TaZr3CN3 (space group P4mm) | PET-OMat-S (machine-learned potential) | average volume per atom: 12.0 Å³ per atom
BeCdSi2As4 (space group I-4), uniaxial strain ∥ [001]: -2.25% | PET-OMAD-S (machine-learned potential) | average volume per atom: 21.0 Å³ per atom
YAsO3 (space group R3m) | DFT-r2SCAN | average high-frequency dielectric constant: 3.227 | directionally averaged long-wavelength refractive index: 1.796 | optical birefringence (extraordinary minus ordinary): -0.080
MgHg5Se4Te2 (space group P31m) | PET-OMat-S+D3(BJ) (machine-learned potential) | formation energy from the elements: -0.29 eV/atom
LiPtAl2 (space group Fm-3m) | DFT (LDA) | electronic density of states near the Fermi level (within about 0.2 eV): 0.238 states/eV per atom | mean carrier speed at the Fermi energy: 10.02 10⁵ m/s
AlB3As4 (space group R3m), 16 GPa | DFT-PBEsol | electronic density of states near the Fermi level (within about 0.2 eV): 0.147 states/eV per atom
TiSe2 (space group P63mc) | r²SCAN+rVV10 | cell parameter a: 3.539 Å | c: 12.41 Å | volumetric mass density: 5.079 g cm⁻³ | nearest-neighbor distance averaged over all atoms: 2.549 Å; vs expt.: TiSe2 (hexagonal, P-3m1): density = 5.26 g/cm³
Cs6AgAuO2 (space group P-6m2) | EV93 | m_e*: 0.60 m_0
LaBiRuAlO6 (space group R3) | PBEsol+SOC | net spin moment: 0.10 Bohr magnetons per atom
ZrSnPtS6 (space group P3m1) | r²SCAN+D3(BJ) | calculated E_gap: 0.86 eV
Au2GeS3 (space group Cc) | MACE-MPA-0 (machine-learned potential) | average volume per atom: 24.4 Å³ per atom
NaScBi2O6 (space group R3), +3% biaxial strain in the (0001) plane, other dimensions held | SCAN0 | calculated minimum direct band gap: 2.423 eV
AlB4N5 (space group I-4m2), -2% uniaxial strain along [110] | DFT-r2SCAN | mean ε_trans: 0.478 %
Al2Sn2Se3S (space group Fmm2) | HISS | electronic density of states near the Fermi level (within about 0.4 eV): 0.224 states/eV per atom
GaAl4P5 (space group I-4m2) | GFN1-xTB (tight binding) (remark: without LO-TO splitting) | top zone-centre optical mode: 419 1/cm
Ta4GeSn3 (space group Cmmm) | DFT-PBEsol (remark: without LO-TO splitting) | top zone-centre optical mode: 208 1/cm
BaSr2CaO4 (space group Cmmm), -2.4% biaxial strain in the (001) plane | DFT-PBEsol (remark: without LO-TO splitting) | top zone-centre optical mode: 441 1/cm
Rh2PdAl (space group P4/mmm), keeping the Rh2CuAl lattice | PBEsol+SOC | electronic density of states near the Fermi level (within about 0.2 eV): 0.876 states/eV per atom
BaAg2Ge2 (space group I4/mmm) | WC | electronic density of states near the Fermi level (within about 0.2 eV): 0.356 states/eV per atom
ScAlO3 (space group R3c) | PET-OMAD-S (machine-learned potential) | average volume per atom: 9.7 Å³ per atom; vs expt.: ScAlO3 (Pnma): volume = 9.30 Å³/atom (diffraction)
LiGaS2 (space group I-42d) | EV93 | average high-frequency dielectric constant: 4.455 | directionally averaged long-wavelength refractive index: 2.111 | optical birefringence (extraordinary minus ordinary): 0.061
Ti3Co2Ga3 (space group P-62m) | MACE-MPA-0 (machine-learned potential) | average volume per atom: 14.3 Å³ per atom
Cu3C (space group P6322) | vdW-DF-C09 | electronic density of states near the Fermi level (within about 0.2 eV): 0.660 states/eV per atom | Hill shear modulus: 22.51 GPa | modulus of elasticity (Hill average): 64.66 GPa | elastic tensor component C11: 210.5 GPa | elastic tensor component C12: 178.5 GPa | elastic tensor component C13: 141.6 GPa
KSbO2 (space group C2/c) | TPSS (remark: doubtful: it includes the strain energy of another functional's geometry) | formation energy from the elements: -1.58 eV/atom
Hf2S (space group P63/mmc), -2.4% (10-10) biaxial strain | DFT-HSE06 | electronic density of states near the Fermi level (within about 0.2 eV): 0.278 states/eV per atom | strain energy E_s: 20.21 meV/atom | mean in-plane stress (negative in compression): -6.808 GPa
FrCsAgTlCl6 (space group F-43m) | r²SCAN+rVV10+SOC | average volume per atom: 29.2 Å³ per atom
InAlO3 (space group R3c) | MVS | m_e*: 0.32 m_0
PtN2 (space group Pa-3), uniaxial strain ∥ [001]: -0.75% | DFT-r2SCAN | static k value: 18.9
Zr6NiIn2 (space group P-62m) | DFT-HSE06 | average volume per atom: 21.6 Å³ per atom
Sn3ZnO4 (space group Amm2), -3% (001) biaxial strain | r²SCAN+D3(BJ) | strain energy E_s: 19.02 meV/atom | mean in-plane stress (negative in compression): -6.240 GPa
InAlGaP2Sb (space group Cm) | rSCAN (remark: doubtful: it includes the strain energy of another functional's geometry) | formation energy referenced to the Cm phases of InGa2P2Sb and InAl2P2Sb: 11.50 meV/atom
NaAlAsH (space group P63mc) | DFT-PBEsol | softest optical mode frequency at q = 0 (negative if unstable): 58.21 1/cm | average high-frequency dielectric constant: 6.726 | directionally averaged long-wavelength refractive index: 2.594 | optical birefringence (extraordinary minus ordinary): -0.505